Computed values

- MgCd₂S₃ (Cmc2₁), (110) slab, MgCdS₂-terminated, with MgCdS₂ beneath, from the bulk band edges: r2SCAN conduction band minimum below the vacuum level 4.10 eV
- Ca₉Sn₃O₂ (P-3m1), (10-10) slab, terminated by a half-occupied layer of Ca, with CaSnO, 2 Ca and CaSn beneath, from the bulk band edges: HSE06 conduction band minimum below the vacuum level 1.86 eV
- cubic PbTiO3 (Pm-3m), (310) surface, ending in half a plane of O over PbTiO, from the bulk band edges: r2SCAN conduction band minimum below the vacuum level 3.79 eV
- Hf₃SiO₈ (I-42m), (001) slab, terminated by 2 O, with HfSi beneath, from the bulk band edges: r2SCAN conduction band minimum below the vacuum level 2.88 eV
- o-Zr₃N₄, (001) slab, N-terminated, with N, Zr and Zr beneath, from the bulk band edges: HSE06 conduction band minimum below the vacuum level 3.99 eV
- half-Heusler ScRhTe, (110) slab, ScRhTe-terminated, with ScRhTe beneath, from the bulk band edges: r2SCAN conduction band minimum below the vacuum level 2.76 eV
- Na₃In(PO₄)₂ (C2/m), (100) slab, terminated by a half-occupied layer of O, with Na beneath, from the bulk band edges: HSE06 conduction band minimum below the vacuum level 2.76 eV
- 3R-MoTe₂, (0001) slab, Te-terminated, with Mo beneath, from the bulk band edges: HSE06 conduction band minimum below the vacuum level 3.78 eV [measured: MoTe2 (P63/mmc): electron affinity = 4.14 eV (film, 5.6 nm, UPS valence edge combined with the Tauc gap)]
- La₁₅GdO₂₄ (C2), (110) slab, LaO₂-terminated, with O beneath, from the bulk band edges: HSE06 conduction band minimum below the vacuum level 0.04 eV
- LaZnPO (P4/nmm), (101) slab, La-terminated, with ZnO beneath, from the bulk band edges: r2SCAN conduction band minimum below the vacuum level 1.99 eV
- Li₆Nb₂O₇ (P-1), (212) slab, Li-terminated, with LiNbO beneath, from the bulk band edges: r2SCAN conduction band minimum below the vacuum level 2.21 eV
- Ba(SCN)2 (C2/c), (001) surface, ending in N over C, from the bulk band edges: r2SCAN conduction band minimum below the vacuum level 2.59 eV
- Si₂BP (I-42d), (001) slab, terminated by 2 Si, with BP beneath, from the bulk band edges: HSE06 conduction band minimum below the vacuum level 4.59 eV
- ordered Mg₀.₅Cd₀.₅Te (I-42d), (001) slab, terminated by Mg (out of MgCd), with 2 Te beneath, from the bulk band edges: r²SCAN+rVV10 conduction band minimum below the vacuum level 4.67 eV
- AgCuHgSiSe₄ (I-4), (001) slab, terminated by Cu (out of AgCu), with 2 Se beneath, from the bulk band edges: r2SCAN conduction band minimum below the vacuum level 4.84 eV
- Cs3Zr7BCl20 (R-3c), (01-12) surface, ending in 2 Cl over Zr, from the bulk band edges: r²SCAN+rVV10 conduction band minimum below the vacuum level 3.53 eV